{"compound": "AlB2-type molybdenum diboride", "method": "r²SCAN", "bulk modulus B [GPa]": 314, "observed": "bulk modulus 317 GPa (powder, synchrotron XRD in a diamond anvil cell to 32.1 GPa)"}
{"compound": "Zr2ZnN", "space_group": "P6_3/mmc", "system": "slab: large", "method": "r²SCAN", "remark": "−1.57 eV on another face", "H adsorption energy (r2SCAN) [eV]": -1.05}
{"compound": "SrSc4O6", "space_group": "Cmcm", "method": "r²SCAN", "formation energy [eV per atom]": -3.43}
{"compound": "Ta2GaC MAX phase", "space_group": "P63/mmc", "system": "interstitial S", "method": "r²SCAN", "binding energy (BE) of one additional S atom [eV]": -1.64, "ΔV on adding one S atom [Å^3]": 17.1, "change in total magnetic moment of the cell on adding one S atom [μB]": 0.00}
{"compound": "LiCuP", "space_group": "P4/nmm", "method": "r²SCAN", "formation energy [eV per atom]": -0.46}
{"compound": "Mg6SnO8", "space_group": "Fm-3m", "method": "r²SCAN", "crystal density [g/cm³]": 4.19, "decomposition energy ΔE_d (compound minus competing phases) [meV/atom]": 64, "atomisation energy per atom [eV per atom]": 5.11}
{"compound": "Ge15VTe8Se8", "space_group": "P1", "method": "r²SCAN", "largest local moment [μB]": 2.51, "J_s [T]": 0.00, "lowest energy among non-FM spin configurations, referenced to FM [meV per magnetic atom]": -3}
{"compound": "(010)-oriented Hf4B3C2 surface", "space_group": "Cmcm", "method": "r2SCAN+rVV10", "surface energy per unit area [J m-2]": 2.41}
{"compound": "(210)-oriented SmRhBi surface", "space_group": "Pnma", "method": "r²SCAN", "surface energy per unit area [J m-2]": 0.89}
{"compound": "Sr12BiCu12Sc11Se36", "space_group": "C2/m", "method": "r²SCAN", "formation energy [eV per atom]": -1.63}
{"compound": "thortveitite-type indium digermanate", "method": "r²SCAN", "crystal density [g/cm³]": 5.66, "decomposition energy ΔE_d (compound minus competing phases) [meV/atom]": -5, "atomisation energy per atom [eV per atom]": 4.79}
{"compound": "HfTi2Sn", "space_group": "Cmcm", "method": "r²SCAN", "bulk modulus B [GPa]": 112}
{"compound": "BaSrCaSeO6", "space_group": "F-43m", "method": "r2SCAN+U, scaled to measurement", "Mn²⁺ luminescence energy from r2SCAN+U [eV]": 2.35}
{"compound": "Fe7Al3", "space_group": "C2/m", "system": "(510) surface", "method": "r²SCAN", "H adsorption energy (r2SCAN) [eV]": -0.94, "S adsorption energy (r2SCAN) [eV]": -2.20, "r2SCAN-calculated ΔΔE_ads(H − S) [eV]": 1.27}
{"compound": "ε-titanium(II) oxide", "method": "r²SCAN", "formation energy [eV per atom]": -2.82, "observed": "TiO (phase not stated): formation enthalpy -519.7 kJ/mol (298 K)"}
{"compound": "Hf5Al2C3", "space_group": "R-3m", "system": "dilute-limit Cl incorporation", "method": "r²SCAN", "solution energy of Cl on the C site [eV]": -0.09, "solution energy of Cl on the C site at saturation [eV]": 2.81, "misfit volume of substitutional chlorine on the carbon sublattice [Å^3]": 5.2}
{"compound": "cubic lutetium(III) oxide", "method": "HSE", "theoretical band gap E_g [eV]": 5.32, "observed": "band gap 5.79 eV (optical spectra)"}
{"compound": "VFe6Ge", "space_group": "P4/mmm", "method": "r²SCAN", "largest local moment [μB]": 2.86, "J_s [T]": 0.00, "Fermi-level spin polarization magnitude [%]": 0.00}
{"compound": "Mg7Zn16GeS24", "space_group": "Pm", "system": "gap: own, wavelength: 589, thickness: 500", "method": "r2SCAN with independent particles and r2SCANh's gap, where absorption reaches 1 per μm", "remark": "by direct transitions alone, 0.47 eV above the indirect gap", "photon energy at which the absorption coefficient reaches 1 μm⁻¹ [eV]": 3.06}
{"compound": "BiInSe2", "space_group": "C2/m", "method": "HSE", "theoretical band gap E_g [eV]": 0.00}
{"compound": "(30-32)-oriented YRhSn surface", "space_group": "P-62m", "method": "r²SCAN", "work function [eV]": 3.85}
{"compound": "InGeTe2", "space_group": "R-3m", "method": "r²SCAN", "formation energy [eV per atom]": -0.18}
{"compound": "LaSbTe", "space_group": "P4/nmm", "method": "r2SCAN+rVV10", "volume per atom [A^3/atom]": 31.1}
{"compound": "Ni3Cu7", "space_group": "R-3m", "method": "r²SCAN", "remark": "the magnetic order is undecided", "largest local moment [μB]": 0.82, "J_s [T]": 0.00, "Fermi-level spin polarization magnitude [%]": 0.00, "lowest energy among non-FM spin configurations, referenced to FM [meV per magnetic atom]": -3}